Simulation summary

formula	symmetry	case	method	remark	result	measured
rhombohedral ScVC₂	R-3m	-	PET-MAD-S 1.6 (machine-learned potential)	-	elastic constant C44 182.5 GPa; ν_VRH 0.199; longitudinal sound velocity vl (polycrystalline) 9.755 km/s; S-wave velocity of the polycrystalline material 5.982 km/s; ΘD (elastic) 898.0 K	-
Co2Al3	R-3m	-	PET-OMat-S (machine-learned potential)	-	softest optical mode frequency at q = 0 (negative if unstable) 85.98 cm⁻¹	-
trigonal ordered Mg₀.₅Zn₀.₅O	P3m1	-	MACE-MPA-0 (machine-learned potential)	-	bulk modulus B 126 GPa	-
orthorhombic In₂SnO₅	Pnma	-	DFT (PBE)	-	computed Eg (direct) 1.067 eV	-
MgAl2CGe	P3m1	at 1.5 GPa	PET-OMat-S (machine-learned potential)	-	volume per atom 15.4 Å^3/atom	-
tetragonal ordered Ba₀.₅Ca₀.₅TiO₃	P4/mmm	-	optB86b-vdW	doubtful	orientationally averaged effective hole mass (harmonic average) 1.225 mₑ	-
rhombohedral AuVO₂	R-3m	-	PBE+D3(BJ)	-	D(E) averaged from about 0.2 eV below to about 0.2 eV above EF 0.400 states/eV per atom; average electron speed at the Fermi level 3.095 10⁵ m/s; spin polarization near EF 75.24 %; largest local spin magnetic moment μ_spin 0.970 μB	-
hexagonal Li₂MgGa	P6₃/mmc	-	DFT (r2SCAN)	-	volume per atom 19.0 Å^3/atom	-
orthorhombic ordered W₀.₅Mo₀.₅O₃	Imma	+0.5% isotropic strain within the (100) plane	DFT (PBEsol)	-	volume per atom 14.1 Å^3/atom	-
rhombohedral ordered ZnIn₀.₅Al₁.₅O₄	R-3m	4 GPa	r2SCAN+D3(BJ)	-	orientationally averaged effective hole mass (harmonic average) 1.759 mₑ	-
rutile TiO2	P42/mnm	+1.5% uniaxial strain along [001]	hybrid DFT (HSE06)	-	computed Eg (direct) 3.380 eV	unstrained TiO2 (rutile, P42/mnm): smallest direct gap = 3.2 eV
cubic CaGa₂	Fd-3m	-	PET-OMat-S (machine-learned potential)	-	volume per atom 21.3 Å^3/atom	-
HfSSe	-	sheet, +1.6% uniaxial strain along a shortest lattice vector	DFT (PBEsol)	-	mean distance to the closest neighbouring atom 2.565 Å; separation of the outermost nuclei along the surface normal 2.989 Å; shortest Hf–X distance (X in the first shell) 2.521 Å; longest Hf bond length in the first coordination shell 2.668 Å; in-plane transverse strain -0.319 %	-
monoclinic MgInS₂I	P2/m	-	HSE06@PBE	-	computed Eg (direct) 2.177 eV	-
CdTeMoO₆	-	free-standing 2D crystal, in-plane uniaxial ε = +3%, ⊥ shortest lattice translation	DFT (LDA)	-	computed Eg (direct) 3.228 eV	-
ZrTa2Nb2N5	R3m	-	DFT (r2SCAN)	-	formation energy per atom -1.22 eV/atom	-
tetragonal ordered Al₀.₄Ga₀.₆P	I-4m2	-	DFT (PBE)	-	mass density 3.328 g/cm³; mean distance to the closest neighbouring atom 2.382 Å; unit cell dimension a 3.894 Å; lattice constant c 27.50 Å; ⟨dNN⟩ (Al site, 4-fold coordination) 2.382 Å	-
tetragonal Li₂TiWO₆	P4/mmm	-	DFT (PBEsol)	-	formation energy per atom -2.40 eV/atom	-
hexagonal PdNi	P-6m2	-	DFT (LDA)	-	volume per atom 12.4 Å^3/atom	-
hexagonal AgAl	P-6m2	+1.6% isotropic strain within the (0001) plane	r2SCAN+D3(BJ)	-	volume per atom 16.5 Å^3/atom	unstrained AgAl (R-3m): volume = 17.18 Å³/atom (diffraction)
L10 MnPd	-	shear strain of +1.5% between the [100] and [001] directions	WC	-	computed band gap Eg 0.00 eV	-
Co3IrSi4	R3	-	GFN1-xTB (tight binding)	-	bulk modulus B 171 GPa	-
rhombohedral Co₃NiSi₄	R3	-3% [1-100] uniaxial strain	DFT (PBE)	-	volume per atom 10.8 Å^3/atom	-
rhombohedral ordered InGa₀.₅Al₀.₅O₃	R3	-	WC	doubtful	orientationally averaged effective hole mass (harmonic average) 2.034 mₑ	-
trigonal Mo₂Co₂NiSi₄	P3m1	-	revPBE	-	D(E) averaged from about 0.2 eV below to about 0.2 eV above EF 0.498 states/eV per atom	-
rhombohedral ZrTa₆C₇	R-3m	-1.5% isotropic strain within the (0001) plane	DFT (PBEsol)	-	D(E) averaged from about 0.4 eV below to about 0.4 eV above EF 0.292 states/eV per atom; strain energy 10.29 meV atom⁻¹; average in-plane stress (σxx + σyy)/2 (tensile > 0) -10.00 GPa	-
orthorhombic PtNi₂GeSi₂	Pmm2	-	DFT (LDA)	doubtful: it includes the strain energy of another functional's geometry	formation energy per atom -0.43 eV/atom	-
triclinic ordered Si₀.₅Ge₀.₅O₂	P1	P1 ordering, 50% unlike pairs	DFT (PBEsol)	-	volume per atom 15.7 Å^3/atom	-
cubic K₂TlBiCl₆	Fm-3m	-	DFT (PBEsol)	-	computed Eg (direct) 1.709 eV	-
tetragonal TlSbO₂	P4mm	-2.25% isotropic strain within the (001) plane	DFT (PBE)	-	computed band gap Eg 0.97 eV	-
rhombohedral CdSnS₃	R3m	-1.5% [1-100] uniaxial strain	PBE+D3(BJ)	-	volume per atom 21.5 Å^3/atom	-
orthorhombic ordered PtSi₀.₅Ge₀.₅	Pmc2₁	-	SevenNet-0 (machine-learned potential)	-	volume per atom 16.4 Å^3/atom	-